Simulation summary

PbSi$_{4}$C$_{5}$ (P3m1); HSE06@PBE; calculated E$_{g}$ 0.86 eV
Ge$_{4}$SSe$_{2}$Te (Pm); GW (G₀W₀@PBE); calculated E$_{g}$ 0.99 eV
SnCu$_{4}$SiO$_{8}$ (P2/m), +1.5% biaxial strain in the (001) plane; PBE; calculated E$_{g}$ 0.00 eV
Pt$_{3}$Co$_{3}$Fe$_{2}$ (P$\bar{4}$m2); PBE; calculated E$_{g}$ 0.00 eV
ordered Ga$_{0.75}$Al$_{0.25}$P (P3m1), on the lattice of Ga3AlAs4; GLLB-SC; calculated E$_{g}$ 1.88 eV
PtZrSi (Pnma), +5.4% shear strain between [001] and [010]; r2SCAN; calculated E$_{g}$ 0.00 eV
SnO$_{2}$ (tin(IV) oxide) (P3$_{2}$21); PBE0; calculated E$_{g}$ 4.14 eV [expt.: SnO2 (phase not stated): band gap = 3.6 eV (bulk, approximate)]
CuNaI$_{2}$ (P4/mmm); r2SCAN; calculated E$_{g}$ 0.61 eV
Ti$_{2}$MoZrO$_{8}$ (C222); revPBE; calculated E$_{g}$ 0.00 eV
B2 TiRu (Pm-3m), at 7.5 GPa; r2SCAN; calculated E$_{g}$ 0.00 eV [expt.: TiRu (B2, Pm-3m) at ambient pressure: band gap = 0 eV (a metal, no gap)]
GeBi$_{2}$Te$_{4}$, freestanding sheet, +2% uniaxial strain along a shortest lattice vector; HSE06; calculated E$_{g}$ 1.26 eV
ordered InGa₀.₅Al₀.₅O₃ (No. 146), ε_[11-20] = -3%, uniaxial; PBE+D3(BJ); calculated E$_{g}$ 2.25 eV
Sb$_{2}$Te$_{3}$ (diantimony tritelluride) (C2/m); r2SCAN+D3(BJ); calculated E$_{g}$ 0.32 eV [expt.: Sb2Te3 (tetradymite, R-3m): band gap = 0.3 eV (298 K)]
Ga3PAs2 (Imm2); HSE06; calculated E$_{g}$ 1.89 eV
Tl$_{2}$O (dithallium oxide), freestanding sheet; r2SCAN; calculated E$_{g}$ 1.26 eV
cubic cadmium difluoride, -2% biaxial strain in the (111) plane; r2SCAN; calculated E$_{g}$ 3.48 eV [expt.: unstrained CdF2 (Fm-3m): band gap = 8.0 eV (approximate value)]
NiAs-type nickel sulphide; WC; calculated E$_{g}$ 0.00 eV [expt.: band gap = 0.15 eV (hexagonal NiAs-type, low-temperature phase, single crystal, optical reflectivity)]
TiO$_{2}$ (titanium(IV) oxide) (P6$_{2}$22), -1% biaxial strain in the (10-10) plane; B3LYP; calculated E$_{g}$ 5.15 eV [expt.: unstrained TiO2 (phase not stated): band gap = 3.03 eV (0 K, direct)]
Be$_{2}$RbBO$_{3}$F$_{2}$ (R32), on the lattice of CsBe2BO3F2; HSE06@PBE; calculated E$_{g}$ 7.18 eV [expt.: unstrained Be2RbBO3F2 (R32): optical gap = 7.75 eV (UV absorption edge)]
Mg4SSe3 (Cm), Cm order with 46% unlike pairs; HSE06@PBE; calculated E$_{g}$ 3.70 eV
MnMgSe$_{2}$ (I4$_{1}$/amd); HSE06; calculated E$_{g}$ 2.08 eV
SiC (Pmm2); PBE; calculated E$_{g}$ 0.00 eV [expt.: SiC (phase not stated): band gap = 3.0 eV (298 K)]
Li2TaSbO6 (R3); PBE0@PBE; calculated E$_{g}$ 5.50 eV
DyZnPO (R-3m); r2SCAN; calculated E$_{g}$ 0.00 eV
Al$_{3}$P$_{2}$As (Imm2), -1% uniaxial strain along [001]; GW (G₀W₀@PBE); calculated E$_{g}$ 2.14 eV
AlAs₄GaIn₂ (No. 6); HSE06; calculated E$_{g}$ 0.66 eV
ZrTiO4 (I-4m2), +4.5% biaxial strain in the (001) plane, other dimensions held; HSE06; calculated E$_{g}$ 3.34 eV [expt.: unstrained ZrTiO4 (alloy, Pbcn): band gap = 3.65 eV (diffuse reflectance at room temperature)]
Hg$_{2}$AgAu (Pmm2), -1.5% biaxial strain in the (001) plane; PBEsol; calculated E$_{g}$ 0.00 eV
BiI3-type iron trichloride; r2SCAN+rVV10; calculated E$_{g}$ 1.51 eV
Al$_{3}$B$_{5}$As$_{8}$ (Pm), at 2 GPa; LDA; calculated E$_{g}$ 0.00 eV
HgBaF$_{4}$ (R$\bar{3}$m), at 8 GPa; GW (G₀W₀@PBE); calculated E$_{g}$ 4.75 eV
HgCdSSe (R3m), -3% biaxial strain in the (0001) plane; HSE06; calculated E$_{g}$ 0.77 eV